{"formula": "Cm2Ti2O5S2", "sg": "I4/mmm", "xc": "r2SCAN+rVV10", "maximum local magnetic moment [μB]": 6.50, "magnetization [T]": 0.00, "energy advantage of parallel spin alignment over the best alternative arrangement [meV per magnetic atom]": -14}
{"formula": "monoclinic BiMnO₃", "sg": "C2/c, No. 15", "xc": "r2SCAN+U", "maximum local magnetic moment [μB]": 4.01, "magnetization [T]": 0.76, "energy advantage of parallel spin alignment over the best alternative arrangement [meV per magnetic atom]": 48.7, "measured": "saturation moment per atom = 0.72 μB (monoclinic distorted perovskite, ceramic, 5 K, magnetometry); BiMnO3 (monoclinic perovskite, C2): ordered moment = 3.2 μB (for Mn, 20 K, neutron powder diffraction)"}